DFT results

rhombohedral RhAgSe2 in R-3m
functional: LDA
V/N: 18.5 Å³/atom

cubic V2U in Fd-3m, [001] axis strained uniaxially by +1.5%
functional: MACE-MPA-0 (machine-learned potential)
energy relative to the unstrained structure: 0.683 meV/atom
axial stress under uniaxial loading (tensile positive): 0.864 GPa

Cu3NiTe4 in P-43m
functional: PBEsol
DOS within ~0.2 eV of EF: 0.637 states/eV per atom

trigonal In5AlP6 in P31m
functional: PET-MAD-S 1.6 (machine-learned potential)
lowest zone-center optical phonon frequency (negative if imaginary): 58.89 cm-1

fcc Ar in Fm-3m
functional: HSE06+D3
mass density: 1.555 g/cc
experiment: density 1.8 g/cm³ (solid, single crystal)

half-Heusler NiTiGe in F-43m, under uniaxial strain of +2.4% in the [111] direction, other dimensions fixed
functional: SCAN
conduction-band effective mass: 0.88 m₀

monoclinic MoMgO4 in C2/c
functional: HSE06
calculated band-gap energy: 4.15 eV
experiment: MoMgO4 (C2/m): optical gap 4.97 eV (the energy at which the edge's Urbach tails converge, from 100 to 500 K, by optical absorption, on a single crystal)

vacancy-ordered double perovskite Cs2PtCl6 in Fm-3m, -0.8% uniaxial strain along [110]
functional: HSE06
calculated band-gap energy: 3.44 eV
experiment: unstrained Cs2PtCl6 (Fm-3m): optical gap 2.16 eV (powder)

trigonal SnTi2Se6 in P-31m
functional: r²SCAN+D3(BJ)
mass density: 5.409 g/cc
average nearest-neighbour interatomic distance: 2.586 Å
unit-cell edge length a: 6.355 Å
length of lattice vector c: 6.041 Å
average nearest-neighbor distance at the 6-coordinate Ti site: 2.572 Å

rhombohedral WTa3S6 in R3
functional: PBEsol
ΔEf: -0.87 eV per atom

Mg2Fe3Ga in R-3m
functional: PBEsol+DMFT
maximum long-time d-shell magnetic moment in the paramagnetic phase: 1.536 μ_B
highest instantaneous on-site magnetic moment of the d electrons: 2.193 μ_B
m*/m_band: 3.776

monoclinic SnGe5 in P21/m, +1% (001) biaxial strain
functional: PBEsol
DOS within ~0.4 eV of EF: 0.074 states/eV per atom
energy relative to the unstrained structure: 1.903 meV/atom
mean in-plane stress (negative in compression): 1.348 GPa

tetragonal In5Pd4Fe in P4/mmm
functional: SevenNet-l3i5 (machine-learned potential)
remark: without LO-TO splitting
highest-frequency Γ mode without LO–TO splitting: 154 cm-1

hexagonal InCo3AuNi in P-6m2
functional: r2SCAN
V/N: 13.9 Å³/atom

orthorhombic TaLu2N3O in Immm
functional: LDA
V/N: 12.8 Å³/atom

monoclinic C3H5AuClN in P21/m
functional: HSE06+D3
V/N: 12.9 Å³/atom

tetragonal NiCoPt4 in P4/nmm, [110]–[001] shear strain: +4.5%
functional: EAM (force field)
energy relative to the unstrained structure: 7.941 meV/atom
stress in shear: 4.157 GPa

cubic AlZnAgSc in F-43m
functional: r2SCAN
incompressibility: 99 GPa

orthorhombic Ge2O3 in Pnma
functional: r²SCAN+rVV10
V/N: 12.3 Å³/atom

hexagonal diamond Sn in P63/mmc
functional: LDA
DOS within ~0.2 eV of EF: 0.050 states/eV per atom

chalcopyrite SnCdAs2 in I-42d, +0.75% (110) biaxial strain
functional: PET-OMat-S (machine-learned potential)
V/N: 29.9 Å³/atom

Fe5Co2Ni in R3m, +3.6% biaxial strain in the (0001) plane
functional: MEAM (force field)
V/N: 12.1 Å³/atom

tetragonal GaCd2LiSe4 in I-42m
functional: WC
remark: doubtful: it includes the strain energy of another functional's geometry
ΔEf: -0.72 eV per atom

Mg3La3Pt2Zn in P-62m
functional: SCAN
DOS within ~0.2 eV of EF: 0.659 states/eV per atom